First-principles data

samarium oxysulfide [P-3m1, trigonal] by full matrix elements in PBEsol, on HSE06's bands → μ_n computed using full matrix elements 48 cm² V⁻¹ s⁻¹, hole mobility calculated with full matrix elements 14 cm² V⁻¹ s⁻¹
jimboite (manganese orthoborate) by HSE06, on the structure from r2SCAN+U, of the electrons alone, at long wavelengths → n_max − n_min 0.031, optical index n 1.816; vs experiment: refractive index 1.821 (at 589 nm, greatest principal value)
Th₄CuSe₃ [I4/mmm, tetragonal] by r2SCAN+rVV10 → mean atomic volume 26.0 Å³ per atom
Li2VSiO5 [P4/nmm] by r2SCAN+U → total magnetic moment per atom 0.00 μB/atom
gallium metaphosphate(010) surface [Cc, monoclinic] by r2SCAN (remark: perhaps lowered by a distortion) → E_surf 1.50 J/m2
SnGe₄O₉ [C2, monoclinic] by DD-r2SCANH with spin-orbit coupling → offset of the lowest direct gap above the band gap computed with DD-r²SCANH 0.05 eV
Co₅SiB₂ [I4/mcm, tetragonal] by PBEsol → formation energy -0.40 eV atom⁻¹
Cu₄Pd₈Sr(112) surface [I4/mmm, tetragonal] by r2SCAN → E_surf 1.56 J/m2
AlBaBO₄ [Cm, monoclinic] by r2SCAN → total magnetic moment per atom 0.00 μB/atom
Cd₂CuBSe₄ [I-4, tetragonal] by HSE06 → mean atomic volume 22.3 Å³ per atom
Mg₅NdSb₄ [P-3m1, trigonal] by r2SCAN+rVV10 (remark: 4f moments left out) → total magnetic moment per atom 0.00 μB/atom
luzonite-type InGa3P4 [P-43m], (331) surface by r2SCAN+rVV10 (remark: may be polar) → E_surf 1.17 J/m2
CdZr₂Mg [P4mm, tetragonal] by r2SCAN → B_0 73 GPa
Al₅In₃O₁₂ [Ia-3d, cubic] by G₀W₀@r2SCAN (with r2SCAN's spin-orbit coupling added) → calculated direct QP gap (G₀W₀+SOC) 5.04 eV, calculated difference between the direct and fundamental band gaps (G0W0+SOC) 0.05 eV
chalcopyrite BeSiP₂ by Boltzmann equation in the hybrid HSE06 → wave-like tunneling fraction of κ_L at 300 K from the Boltzmann transport equation with HSE06 0.39 %, ratio of largest to smallest principal lattice thermal conductivity at 300 K from the phonon Boltzmann equation at the HSE06 level 1.05, lowest principal lattice thermal conductivity (LTC) at 300 K from an HSE06 phonon BTE calculation 136.34 W m⁻¹ K⁻¹, mean ratio of phonon linewidth to phonon frequency at 300 K from the Boltzmann equation with HSE06 force constants 0.22 %, κ_l,avg (HSE06, T = 300 K) 138.65 W m⁻¹ K⁻¹
In₄Sb₂Se₉ [P-3c1, trigonal] by HSE06 → formation energy -0.42 eV atom⁻¹
HgCu₂GeTe₂Se₂ [C2, monoclinic] by r2SCAN+rVV10 → formation energy -0.20 eV atom⁻¹
Sn₄TeS₃ [P-1, triclinic] by r2SCAN → r2SCAN-calculated ε_inf 14.80
AgReF6 [R-3] by r2SCAN (remark: the magnetic order is undecided) → total magnetic moment per atom 0.25 μB/atom
InAsSe [C2/m] by r2SCAN+rVV10 → mean atomic volume 26.9 Å³ per atom
MnCu₄Se₄ [I-42m, tetragonal], temperature: 300 by Boltzmann equation in the hybrid HSE06 → mean ratio of phonon linewidth to phonon frequency at 300 K from the Boltzmann equation with HSE06 force constants 4.11 %, wave-like tunneling fraction of κ_L at 300 K from the Boltzmann transport equation with HSE06 4.93 %
FeAs2 [Pnnm] by r2SCAN → mean atomic volume 15.0 Å³ per atom; vs experiment: volume 15.23 Å³/atom (diffraction)
Cd₃Te₂S [P3m1, trigonal] by r2SCAN → c-axis phonon thermal conductivity κ_ph at T = 300 K (Boltzmann transport equation, r²SCAN meta-GGA) 3.47 W m⁻¹ K⁻¹
Ba2CuGe2O7 [P-421m] by r2SCAN+U → maximum zone-center phonon frequency without the nonanalytic correction 827 cm^-1, strength of the most intense infrared absorption line normalised to the summed strength of all lines 23 %, IR intensity of the strongest mode 1538 km/mol per formula unit, total integrated infrared absorption intensity per unit volume 34.62 km/mol per Å³; vs experiment: highest zone-centre phonon 838 cm⁻¹ (single crystal, 300 K, polarized infrared reflectivity)